1. Cl₆Dy₄O₃ (space group P3̄1m, #162), temperature: 300: Boltzmann equation in r2SCAN+rVV10 r2SCAN BTE lattice thermal conductivity at 300 K, averaged over x, y and z 3.89 W m-1 K-1, lowest principal lattice thermal conductivity at 300 K from the phonon Boltzmann equation with r2SCAN force constants 0.40 W m-1 K-1, r2SCAN+rVV10 anisotropy ratio (max/min) of the lattice thermal conductivity at 300 K 13.9, r2SCAN+vdW average phonon linewidth-to-frequency ratio at 300 K 2.2 %, fraction of the phonon thermal conductivity carried by interband tunneling at 300 K (r2SCAN BTE) 9 %
2. AgNaS₄Sc₂ (space group C2/m, #12): DFT-r2SCAN (remark: without LO-TO splitting) highest optical phonon frequency at Γ 327 cm^-1
3. ClO₂Tl (space group Cmcm, #63): DD-r2SCANH with spin-orbit coupling calculated energy gap 3.29 eV
4. Ba₃SSn₂ (space group Cmmm, #65): DFT-r2SCAN magnetization M 0.00 μB/atom
5. NbTcTi₄ (space group C2/m, #12): DFT-r2SCAN (remark: the magnetic order is undecided) magnetization M 0.13 μB/atom
6. HgO₂P₂Th₂ (space group P4₂/nmc, #137): DFT-HSE06 magnetization M 0.00 μB/atom
7. BrLuO (space group Pmmn, #59): r2SCAN+D4 cell volume per atom 22.8 Å3/atom; vs measured: BrLuO (P4/nmm): volume 19.73 Å³/atom (293 K, diffraction)
8. B₄ScV (space group P6/mmm, #191): phonons alone in PBEsol, at 300 K electron mean free path λ (300 K) 19.8 nm